rVV10 gives monoclinic Cl4NaOTa in C2 (biaxially strained by -0.8% in the (100) plane) an average volume per atom of 22.3 Å³/atom.
r2SCAN gives tetragonal GeMn4Sn3Sr4 in I4mm (remark: not the ground state; doubtful) an average volume per atom of 27.7 Å³/atom.
r²SCAN+D3(BJ)-ATM predicts that orthorhombic C4MoNb2Ta in Pmmm has an average volume per atom of 10.9 Å³/atom.
rVV10 predicts that trigonal ordered MoS1.25Se0.75 in P3m1 has an average volume per atom of 19.5 Å³/atom.
r2SCAN predicts that orthorhombic Al5Ti3 in Fmm2 has an average volume per atom of 16.3 Å³/atom.
r2SCAN predicts that orthorhombic zirconium germanate (ZrGeO4) in Cmmm has an average volume per atom of 11.1 Å³/atom. Measurements on ZrGeO4 (I41/a) find a volume of 10.41 Å³/atom (diffraction).
MS0 gives rhombohedral magnesium metastannate (MgSnO3) in R32 an average volume per atom of 11.3 Å³/atom.
HSE06+D3(BJ) predicts that Na2IrNi in R3m has an average volume per atom of 17.2 Å³/atom.
HSE06+D3(BJ) gives monoclinic S8SnTiV2 in P2/m an average volume per atom of 18.2 Å³/atom.
r2SCAN gives tetragonal AgGa2LiSe4 in I-4 an average volume per atom of 24.1 Å³/atom.
PET-OMat-S (machine-learned potential) predicts that tetragonal CuGa5Zr in P4/mmm has an average volume per atom of 17.3 Å³/atom.
HSE06 gives In2SnPb in F222 an average volume per atom of 28.1 Å³/atom.
r²SCAN+D3(BJ)-ATM+SOC gives monoclinic ordered SnS1.25Se0.75 in Pm an average volume per atom of 24.5 Å³/atom.
LDA gives tetragonal diplatinum silicide (Pt2Si) in I4/mmm an average volume per atom of 15.0 Å³/atom. Measurements on it find a volume of 15.49 Å³/atom (diffraction).
PBEsol gives tetragonal AlGaLiNaS4 in I-4 an average volume per atom of 21.3 Å³/atom.
r²SCANh+SOC predicts that rhombohedral Ag2Cl6CsY in R-3 has an average volume per atom of 33.6 Å³/atom.